DFT results

Task: estimate the PBEsol result for HfO6RuSr2 (C2/m) ((001)-plane biaxial strain: +4.5%).
Answer: average DOS within approximately ±0.2 eV of the Fermi level 0.276 states/eV per atom, spin polarization near the Fermi level -96.05 %, max. atomic spin moment ms 1.074 μ_B, strain energy per atom 39.18 meV atom⁻¹ and avg. in-plane stress (+ = tension) 10.90 GPa

Task: estimate the PBE result for C15 Al2Y ((001)-plane biaxial strain: -0.5%).
Answer: average DOS within approximately ±0.2 eV of the Fermi level 0.591 states/eV per atom, strain energy per atom 0.650 meV atom⁻¹ and avg. in-plane stress (+ = tension) -0.988 GPa

Task: estimate the PBEsol result for MnP-type NiSi (Pnma).
Answer: average DOS within approximately ±0.2 eV of the Fermi level 0.263 states/eV per atom

Task: estimate the PBEsol result for CTa (P6_3/mmc) (P = 3 GPa).
Answer: average DOS within approximately ±0.2 eV of the Fermi level 0.408 states/eV per atom and H − HB1 256.6 meV atom⁻¹

Q: What does PBE give for CoHfNiSi6 (P3m1) (P = 2.5 GPa)?
A: The average DOS within approximately ±0.2 eV of the Fermi level is 0.214 states/eV per atom.

Task: estimate the r2SCAN result for Cd2GeLi (F-43m) (P = 3 GPa).
Answer: average DOS within approximately ±0.2 eV of the Fermi level 0.342 states/eV per atom and mean Fermi speed 10.04 10⁵ m/s

Q: What does PBEsol give for Au4PdIn2Sn (Pmm2)?
A: The average DOS within approximately ±0.2 eV of the Fermi level is 0.315 states/eV per atom.

Task: estimate the PBEsol+SOC result for CCd3Te (Pmmm) (P = 4 GPa).
Answer: average DOS within approximately ±0.2 eV of the Fermi level 0.231 states/eV per atom

Q: What does PBEsol give for Fe6GeSi (P4/mmm) ((001) in-plane biaxial strain of +2%, no out-of-plane cell relaxation)?
A: The average DOS within approximately ±0.2 eV of the Fermi level is 0.779 states/eV per atom, the spin polarization near the Fermi level is -66.25 %, the max. atomic spin moment ms is 2.198 μ_B, the strain energy per atom is 11.91 meV atom⁻¹ and the avg. in-plane stress (+ = tension) is 8.190 GPa.

Q: What does PBE give for a freestanding sheet of CrSe4Ta?
A: The average DOS within approximately ±0.2 eV of the Fermi level is 0.364 states/eV per atom, the spin polarization near the Fermi level is 9.23 % and the max. atomic spin moment ms is 2.394 μ_B.

Q: What does PW91 give for CrFeGe2Ir4 (R-3m)?
A: The average DOS within approximately ±0.2 eV of the Fermi level is 0.865 states/eV per atom, the spin polarization near the Fermi level is 3.12 % and the max. atomic spin moment ms is 2.908 μ_B.

Task: estimate the r2SCAN result for FeMnSe2 (P-4m2).
Answer: average DOS within approximately ±0.2 eV of the Fermi level 0.421 states/eV per atom, mean Fermi speed 4.027 10⁵ m/s, spin polarization near the Fermi level 12.51 % and max. atomic spin moment ms 2.542 μ_B

Task: estimate the rev-vdW-DF2 result for ClSc (R-3m) (same cell size and shape as YCl).
Answer: average DOS within approximately ±0.2 eV of the Fermi level 1.664 states/eV per atom and mean Fermi speed 1.059 10⁵ m/s

Task: estimate the r2SCAN result for Au5Ca (F-43m) ((111)-plane biaxial strain: -1%).
Answer: average DOS within approximately ±0.2 eV of the Fermi level 0.302 states/eV per atom

Q: What does LAK give for Mn3Sn (P6_3/mmc) (spins antiparallel between neighbouring (0001) planes)?
A: The average DOS within approximately ±0.2 eV of the Fermi level is 0.667 states/eV per atom, the max. atomic spin moment ms is 4.011 μ_B and the energy difference ΔE with respect to the ferromagnetically initialised state is 69.56 meV per Mn atom.
Measurements on Mn3Sn (P63/mmc) find an ordered moment of 3 μB (for Mn, by neutron diffraction).

Task: estimate the PBE result for SiZr (F-43m) (P = 12 GPa).
Answer: average DOS within approximately ±0.2 eV of the Fermi level 0.657 states/eV per atom